Cd6SSe5 (P3m1), neutral vacant Cd site (site 2 of 6), vs. pure elements, 36 atoms/cell / DFT-PBEsol / formation enthalpy 3.29 eV
Pd4GeSi (P-6), As at the Ge position (site 3 of 3), 1 of 6 replaced / PET-OMAD-S (machine-learned potential) / substitution energy 0.59 eV
In5AlP5As (P3m1), Ga substituting for Al, 1 in 4 / HSE06@PBE / calculated widest gap in the density of states around EF 1.147 eV / calculated highest occupied to lowest unoccupied eigenvalue gap 1.147 eV
(010) MoTi surface (Cmmm), film thickness 9.3 Å / DFT-r2SCAN / electronic density of states near the Fermi level (within about 0.2 eV) 1.147 states/eV per atom
(11-20) Zn2SeS surface (P3m1), film thickness 3.9 Å / DFT-PBE / ionization potential 6.06 eV
GaKCs2Cl6 (F-43m) / PBE+D4 / calculated band gap 3.82 eV
(001) face-centered cubic Li surface, film thickness 19.4 Å / revPBE / E_vac − EF 3.03 eV [experimental value: Li (Im-3m): work function 2.93 eV]
Ti2ZrHfO8 (P2), Ta at the Ti position (site 2 of 2), 1 of 4 replaced / revPBE / M_tot per cell 1 μB / maximum site-projected spin moment 0.349 μB
(11-20) Ga2NAs surface (P3m1), film thickness 3.6 Å / DFT-PBE / E_surf 0.02 J m-2
(11-20) HgCdSSe surface (R3m), film thickness 8.4 Å / PBE+D3 / calculated band gap 1.07 eV
(10-10) Nb2TaN3 surface (R32), film thickness 8.8 Å / DFT-PBEsol / ⟨dNN⟩ 2.139 Å / distance between the top and bottom atomic planes of the slab 7.165 Å / shortest interatomic distance 2.034 Å
(010) VO2 surface (Pnma), film thickness 7.7 Å / DFT-PBE / E_vac − EF 4.76 eV [experimental value: VO2 (P21/c): work function 4.81 eV]